First-principles data

Measurements on B6P (R-3m) at ambient pressure find a band gap of 3.35 eV. Calculations on B6P (R-3m) (at 1.5 GPa) with HSE06@PBE (remark: doubtful: the k-points may have missed a band edge, or a crossing of bands) yield a calculated bandgap energy of 3.50 eV.
Calculations on CuGaW2O8 (P2) with MACE-MPA-0 (machine-learned potential) yield a G_VRH of 47.40 GPa, a Young's modulus (Voigt–Reuss–Hill average) of 128.1 GPa, a Poisson's ratio (Hill) of 0.351, a polycrystalline longitudinal sound velocity of 5.209 km s⁻¹, an aggregate shear-wave velocity VS of 2.493 km s⁻¹ and a θD from elastic constants of 370.7 K.
With HSE06, we obtain for As2SeTe2 (R3m) a calculated min. direct gap of 0.379 eV.
With PBEsol, we obtain for Al2Mo3Nb3 (No. 155) (-2% biaxial strain in the (0001) plane) an electronic DOS in a window of about ±0.2 eV centered on the Fermi energy of 0.950 states/eV per atom, an energy relative to the unstrained structure of 13.76 meV per atom and an average in-plane stress (tensile positive) of -6.844 GPa.
In experiments on Sc2O3 (Ia-3), the band gap is 5.9 eV (single crystal). Calculations on A-type Sc2O3 with HSE06 yield a calculated bandgap energy of 5.16 eV.
When Cd2CaSb2 (P-3m1) is measured, the volume is 28.44 Å³/atom (diffraction). With r2SCAN, we obtain for Cd2CaSb2 (No. 164) a volume of 29.0 A^3/atom.
With PBE, we obtain for NbTa3N4O4 (No. 8) (remark: doubtful) a harmonic average of the effective mass of holes over crystal directions of 1.226 m_e.
Calculations on SnTiCa2O6 (No. 87) (on the lattice of Sr2TiSnO6) with PBE yield a calculated bandgap energy of 2.52 eV.